Simulation summary

| Formula | Space group | System | Method | Remark | Result | experiment |
|---|---|---|---|---|---|---|
| ScCdGe | P63mc, No. 186 | keeping the ScAuGe lattice | PBE | - | calculated energy gap 0.0 eV | - |
| TiNbO4 | Cmmm, No. 65 | - | PBEsol+U | - | DOS near E_F (about ±0.2 eV) 0.515 states/eV per atom | - |
| Ta3Co20B6 | Fm-3m, No. 225 | - | PBE | - | cell parameter a 10.54 Å | - |
| ScGaAlN3 | I4mm, No. 107 | ε_biax = -3% in the (001) plane, all other strains zero | HSE06 | - | calculated minimum direct band gap 1.845 eV | - |
| CuO | P42/mmc | +1% biaxial strain in the (001) plane | PBE | - | DOS near E_F (about ±0.2 eV) 0.559 states/eV per atom; mean magnitude of the group velocity on the Fermi surface 2.956 10⁵ m/s; strain-induced change in total energy 0.731 meV per atom; avg. in-plane stress (+ = tension) 1.852 GPa | - |
| Mn2Fe2PdNi3 | Pmmm, No. 47 | under uniaxial strain of -1.5% in the [010] direction | MACE-MPA-0 (machine-learned potential) | - | volume 12 Å³/atom | - |
| AgS | C2/c | - | LDA | - | formation energy from the elements -0.1 eV atom⁻¹ | - |
| alpha-sodium hydroxide | Cmcm, No. 63 | - | AM05 | - | calculated energy gap 3.0 eV | - |
| anatase (titanium dioxide) | - | - | SevenNet-l3i5+D3(BJ) (machine-learned potential) | - | volume 12 Å³/atom | volume = 12.01 Å³/atom (diffraction) |
| Zn2Sn3O8 | P63mc, No. 186 | ε_biax = -3% in the (0001) plane, all other strains zero | PBEsol | - | electron band mass 0.24 m₀ | - |
| Cd7Sn | P4/mmm | - | RPBE | doubtful: it includes the strain energy of another functional's geometry | formation energy from the elements 0.1 eV atom⁻¹ | - |
| Al4PAs2Sb | Pmm2, No. 25 | ε_biax = +3% in the (001) plane, all other strains zero | PBEsol | doubtful | ε_s 13 | - |